First-principles data

With r²SCAN, we obtain for tetragonal As4AuLa2Pt3 (space group P-4m2) an absorption of a small sphere in water (400 to 700 nm) of 15 μm²/μm³ and an absorption of a small sphere in water (700 to 1350 nm) of 7.0 μm²/μm³. Calculations on orthorhombic AlNbNi (space group Amm2) with r²SCAN yield a states at the Fermi level of 0.76 per eV per atom. Calculations on monoclinic F3V (space group C2/c) with r2SCAN+U yield an electrons per atom (filled shells, V 3d) of 2.9, a band centre from the valence band top (filled shells, V 3d) of -2.63 eV, an electrons per atom (filled shells, F 2p) of 5.6 and a band centre from the valence band top (filled shells, F 2p) of -5.16 eV. With r2SCAN+U, we obtain for SrMn(SeO4)2 (space group R-3) an effective density of valence states at 300 K of 5e+20 per cm³, a distance to the next valence band of its spin of 0.02 eV and a distance to the valence top of the other spin of 1.54 eV. Calculations on MnSc3S6 (space group R3) with r²SCAN yield a magnetisation of 0.23 T and a spin polarisation at Fermi level of 100 %. With r²SCAN, we obtain for orthorhombic AsCrOSi (space group Pmc2_1) an energy of formation of -0.9 eV/atom. With r2SCAN+rVV10, we obtain for trigonal Br6CsHfTl (space group P-31c) an electrons per atom (filled shells, Br 4p) of 5.4 and a band centre from the valence band top (filled shells, Br 4p) of -1.44 eV. With r²SCAN, we obtain for orthorhombic CuGeMn2Sn (space group Pmma) a states at the Fermi level per eV per atom of its element (Mn 3d) of 0.62, a states at the Fermi level per eV per atom of its element (Cu 3d) of 0.073, a states at the Fermi level per eV per atom of its element (Sn 5s) of 0.030, a states at the Fermi level per eV per atom of its element (Sn 5p) of 0.20, a states at the Fermi level per eV per atom of its element (Ge 4s) of 0.022 and a states at the Fermi level per eV per atom of its element (Ge 4p) of 0.28. Calculations on SnBiSb2 (space group P4/mmm) with r2SCAN+rVV10 yield a volume of 30 Å³/atom. With r²SCAN, we obtain for Sc4Ir5In (space group P4/mmm) (remark: metallic, and in good metals electrons carry most of the heat) a bulk over shear modulus of 2.26, a longitudinal sound speed of 4.83 km/s, a transverse sound speed of 2.55 km/s, a mean sound speed of 2.85 km/s, a Debye temperature of 333 K and a minimum lattice thermal conductivity of 0.85 W/(m K). Calculations on hexagonal B4MgV (space group P6/mmm) with r²SCAN yield an interband ε2 (0.5 eV) of 41, an interband ε2 (0.75 eV) of 20, an interband ε2 (1 eV) of 17, an interband ε2 (1.25 eV) of 19, an interband ε2 (1.5 eV) of 21 and an interband ε2 (2 eV) of 12. With r²SCAN, we obtain for Ba3Sr4In4 (space group Immm) an elastic constant (C11) of 39.2 GPa, an elastic constant (C12) of 18.0 GPa, an elastic constant (C13) of 8.2 GPa, an elastic constant (C22) of 24.4 GPa, an elastic constant (C23) of 12.5 GPa and an elastic constant (C33) of 43.9 GPa. With r²SCAN, we obtain for tetragonal Fe3HfTa2 (space group P4/mmm) a log moment slope with log volume of 2.02 and a hydrostatic bulk modulus of 188 GPa. Calculations on LiInO2 (space group I41/amd) with HSE yield a theoretical band gap of 3.4 eV. Experiment gives LiInO2 (I41/amd) an optical gap of 4.0 eV (from a Tauc plot, at an unstated temperature, by diffuse reflectance, on a powder). Calculations on SrPtF5 (space group C2/c) with r²SCAN yield a unscreened plasma energy of free electrons of 2.60 eV, a least unscreened plasma energy over polarisations of 0.06 eV, a lowest plasmon of 3.18 eV, an interband onset of 11.61 eV, a width of clear window above plasmon of 8.44 eV and a sunlight absorbed by an opaque piece of 68 %. Calculations on monoclinic Cr2Se6Ti (space group C2/m) with r2SCAN+rVV10 yield a states at the Fermi level of 0.43 per eV per atom.